First-principles data

When rhombohedral In$_{2}$Sn$_{17}$ (R3, #146) is calculated with r²SCAN+rVV10, the calculated band gap is 0.00 eV.
When ReAlSi (I4mm) is calculated with r²SCAN+rVV10, the field gradient Vzz at Al is -2.28 10²¹ V/m², the asymmetry η of the gradient at Al is 0.00, the frequency of ²⁷Al's highest NQR line is 2.42 MHz and the quadrupole coupling of ²⁷Al is 8.07 MHz.
We ran r²SCAN+rVV10 on tetragonal Rb$_{2}$PtI$_{6}$ (I4/m, #87) (anion: I) and found that its energy of hydrolysis to HI is 1.13 eV per H₂O.
When RhSeCl (P63mc) is calculated with r²SCAN+rVV10, the mean mass of the heavier carrier is 1.90 mₑ.
We ran DFT (r2SCAN) on Th3Al2C (P4132) and found that its spin polarisation of the current, negative for the minority spin is 0.0 %, its lowest plasma frequency of any direction is 1.61 eV, its highest plasma frequency of any direction is 1.61 eV, its resistivity times mean free path is 35.7 10⁻¹⁶ Ω m², its resistivity times mean free path, along the best axis is 35.7 10⁻¹⁶ Ω m² and its resistivity times mean free path, along the worst axis is 35.7 10⁻¹⁶ Ω m².
We ran r²SCAN+rVV10 on tetragonal CaHI (P4/nmm, #129) and found that its energy of formation is -1.31 eV per atom.
When cubic ordered MnSe$_{0.75}$S$_{0.25}$ (P$\bar{4}$3m, #215) is calculated with hybrid DFT (HSE06), the calculated least direct gap is 3.17 eV.
We ran evGW0 on trigonal KAlW$_{2}$O$_{8}$ (P$\bar{3}$m1, #164) and found that its calculated band gap is 7.97 eV.
When cubic Li$_{2}$NiSi (F$\bar{4}$3m, #216) is calculated with DFT (r2SCAN), the volume is 11.4 Å³ per atom.
When orthorhombic NaSrP (Pnma, #62) is calculated with DD-r²SCANH with spin-orbit coupling, the excess of the least direct gap over the band gap by DD-r2SCANH is 0.00 eV.
We ran optB86b-vdW on monoclinic Ga$_{2}$SnCl$_{8}$ (C2/m, #12) and found that its volume is 28.5 Å³ per atom.
When tetragonal Cs$_{2}$CaCl$_{4}$ (I4/mmm, #139) is calculated with HSE06, on the structure from r²SCAN+rVV10, of the electrons alone, at long wavelengths, the birefringence in HSE06 is 0.002 and the refractive index in HSE06 is 1.570.
When tetragonal LaPdGe (I4$_{1}$md, #109) is calculated with DFT (r2SCAN), the calculated band gap is 0.00 eV.
When orthorhombic KNaAu$_{2}$Te$_{2}$ (Ibam, #72) is calculated with r²SCAN, of the electrons alone, at long wavelengths, the birefringence is 0.962.
We ran DFT (PBE) on trigonal LiPtCu (P3m1, #156) and found that its energy of formation is -0.26 eV per atom.
When MgHg(SCN)4 (P-1) is calculated with DFT (r2SCAN), the density is 2.85 g/cm³ and the cohesive energy is 4.57 eV/atom.
We ran rev-vdW-DF2 on tetragonal LiZnN (P4$_{2}$/mmc, #131) and found that its energy of formation is -0.27 eV per atom. In experiments on LiZnN (F-43m), the formation enthalpy is -137 kJ/mol (powder, high-temperature oxide melt drop solution calorimetry).
When monoclinic TlHgF$_{2}$ (C2/m, #12) is calculated with hybrid DFT (HSE06), the calculated least direct gap is 3.45 eV.
When orthorhombic TaVO$_{5}$ (Cmcm, #63) (temperature: 300) is calculated with Boltzmann equation in PBEsol, the mean lattice thermal conductivity at 300 K by the Boltzmann equation in PBEsol is 2.37 W/(m K), the lattice thermal conductivity in its worst direction at 300 K by the Boltzmann equation in PBEsol is 1.33 W/(m K), the ratio of the best direction's lattice thermal conductivity to the worst's at 300 K by the Boltzmann equation in PBEsol is 2.33, the mean width of the phonons, as a share of their frequency, at 300 K by the Boltzmann equation in PBEsol is 6.7 % and the share of the lattice thermal conductivity that is tunnelling between modes at 300 K by the Boltzmann equation in PBEsol is 23 %.
When monoclinic BiI$_{3}$ (C2/m, #12) is calculated with r²SCAN+rVV10, with polar phonons by Feynman's polaron, the mass of the electrons' large polaron is 0.360 mₑ.
We ran DFT (PBEsol) on triclinic Li$_{3}$Sc(BO$_{3}$)$_{2}$ (P$\bar{1}$, #2) (remark: without LO-TO splitting) and found that its top optical phonon is 1231 cm⁻¹.
We ran DFT (r2SCAN) on rhombohedral Tl$_{6}$UO$_{12}$ (R$\bar{3}$, #148) (temperature: 300) and found that its share of the lattice thermal conductivity that is tunnelling between modes in r2SCAN at 300 K is 29 % and its share of the heat-carrying phonons' scattering that is by four-phonon collisions at 300 K by the Boltzmann equation in r2SCAN is 10 %.
When tetragonal Sc$_{2}$O (I4$_{1}$/amd, #141) is calculated with DFT (r2SCAN), the phonon-limited resistivity at 300 K along the best direction in r2SCAN is 40.18 μΩ cm, the ratio of the highest to the lowest resistivity by direction in r2SCAN is 1.58, the phonon-limited resistivity at 77 K by Ziman's formula in r2SCAN is 4.89 μΩ cm, the rise of the phonon-limited resistivity with temperature at 300 K in r2SCAN is 0.41 % per K, the Drude lifetime of the electrons at 300 K in r2SCAN is 13.7 fs and the plasma energy in r2SCAN is 2.59 eV.
We ran r²SCAN+rVV10 on orthorhombic Sr$_{2}$CdSbP (Cmc2$_{1}$, #36) (remark: without LO-TO splitting) and found that its top optical phonon is 239 cm⁻¹.